Calculated properties

We ran PBEsol on GaSnO3 [P-31m] (on the lattice of AlSnO3) and found that its compression modulus is 132 GPa.
When Mn8Te3Se5 [Cm] (on the lattice of Zn8Te3Se5) is calculated with LDA, the magnetic moment is 1.9 Bohr magnetons per atom.
When hexagonal MoCu5 [P-62m] is calculated with TM, the calculated energy gap is 0.0 eV.
When trigonal Bi2SbTe3 [P-3m1] (-4.5% uniaxial strain along [0001]) is calculated with rev-vdW-DF2, the uniaxial normal stress (compression negative) is -1.522 GPa.
We ran PBEsol on rhombohedral RbAgF6 [R-3] (remark: without LO-TO splitting) and found that its highest Γ-point phonon frequency is 618 cm^-1.
When Ba6Zn2GaIn3 [Immm] is calculated with PET-OMat-S (machine-learned potential), the formation energy per atom is -0.3 eV atom⁻¹.
When tetragonal LaY3Ag4O4 [I4mm] (+2% biaxial strain in the (100) plane) is calculated with HSE06, the calculated energy gap is 0.0 eV.
We ran HSE06 on rhombohedral bismuth iron oxide (+1.8% shear strain between [1-100] and [11-20]) and found that its mean nearest-neighbour (NN) spacing is 2.000 Å, its d_min(Fe–first shell) is 1.941 Å and its longest Fe–X distance (X = first-shell neighbor) is 2.149 Å.
We ran MACE-MPA-0 (machine-learned potential) on orthorhombic Ir5Al6 [Immm] and found that its formation energy per atom is -0.9 eV atom⁻¹.
When SrTa2P2O11 [Cm] is calculated with HSE06, the volume per atom is 14 Å3/atom.
We ran SCAN on TaMoWReSe8 [Pmm2] and found that its DOS within ~0.4 eV of E_F is 0.376 states/eV per atom.
We ran HSE06@PBE on BaSrZr2O6 [Amm2] (+1% biaxial strain in the (100) plane) and found that its calculated minimum direct band gap is 5.515 eV.
We ran HSE06 on monoclinic AuAgS4 [P2/c] (+2% biaxial strain in the (001) plane) and found that its calculated energy gap is 1.3 eV.
We ran HSE06 on monoclinic Cd2Sn2Sb3P [C2] and found that its calculated energy gap is 0.3 eV.
When monoclinic Mg2MnWO6 [P21/c] (spins alternating (001) planes) is calculated with r²SCAN, the magnetic moment is 0.0 Bohr magnetons per atom.
When orthorhombic Y2ScNbO7 [Cmcm] is calculated with PBEsol, the direction-averaged hole mass m_h (harmonic mean) is 2.820 m₀.
When monoclinic Zr2NbSnS8 [P2/m] is calculated with PBEsol+DMFT, the calculated energy gap is 0.0 eV.
We ran r²SCAN on Ge5STe4 [Imm2] and found that its formation energy per atom is 0.0 eV atom⁻¹.
When dolomite CaMgC2O6 [R-3] (+1.6% uniaxial strain along [11-20], other dimensions held) is calculated with r²SCAN (remark: without LO-TO splitting), the highest Γ-point phonon frequency is 1445 cm^-1. In experiments on unstrained CaMgC2O6 (R-3), the highest zone-centre phonon is 1441 cm⁻¹ (295 K, Raman).
We ran HSE06 on hexagonal silicon(IV) oxide (SiO2) [P6322] (-0.8% uniaxial strain along [11-20]) (remark: doubtful) and found that its direction-averaged hole mass m_h (harmonic mean) is 1.603 m₀.
We ran HSE06 on rhombohedral Hf2Nb2WC5 [R3m] and found that its DOS within ~0.2 eV of E_F is 0.201 states/eV per atom.
When Au2BiSe [R-3m] is calculated with PET-OMAD-S (machine-learned potential), the formation energy per atom is 0.0 eV atom⁻¹.
When Cu2Ge [Fm-3m] is calculated with HSE06, the DOS within ~0.2 eV of E_F is 0.303 states/eV per atom and the Fermi-surface average of v_F is 12.96 10⁵ m/s.
We ran r²SCAN on monoclinic In3AlN2P2 [Cm] and found that its average of the 4 shortest interatomic distances from the P site is 2.443 Å.
When trigonal Cs3Na3Bi2 [P3m1] is calculated with PET-OMAD-S (machine-learned potential), the formation energy per atom is -0.4 eV atom⁻¹.
We ran PET-OMat-S (machine-learned potential) on tetragonal Ru2Cu7Al3 [I-4m2] (+1% biaxial strain in the (001) plane) and found that its E_strain is 0.371 meV per atom and its mean in-plane stress σ_∥ (positive = tensile) is 0.413 GPa.
When rhombohedral Ru4GaGe3 [R3] is calculated with SevenNet-l3i5 (machine-learned potential), the volume per atom is 15 Å3/atom.
We ran PBEsol on orthorhombic Mg4Mo3WN8 [Imm2] (-3% biaxial strain in the (001) plane, other dimensions held) and found that its conduction-band effective mass is 0.57 m₀.
We ran HSE06 on trigonal HfZr3S6Se2 [P3m1] and found that its calculated minimum direct band gap is 1.423 eV, its direction-averaged hole mass m_h (harmonic mean) is 0.277 m₀ and its optical transition energy (median) is 5.033 eV.
When rhombohedral Sb6MoO12 [R-3] is calculated with MS-B86bl (remark: doubtful: it includes the strain energy of another functional's geometry), the formation energy per atom is -1.3 eV atom⁻¹.
When Ba2IrScO6 [P4/mmm] (P4/mmm order with 67% unlike pairs) is calculated with PBEsol (remark: doubtful), the spin polarization ratio near the Fermi energy is -2.58 % and the ΔE vs. Fm-3m order is 55.19 meV per atom.
We ran PET-OMat-S (machine-learned potential) on hexagonal Nb4ZnSnC2 [P-6m2] and found that its stiffness matrix element C44 is 90.33 GPa, its Poisson's ratio (Voigt–Reuss–Hill average) is 0.265, its v_L (polycrystal) is 5.762 km/s, its v_t (polycrystal) is 3.259 km/s and its θ_D from the mean sound velocity is 433.3 K.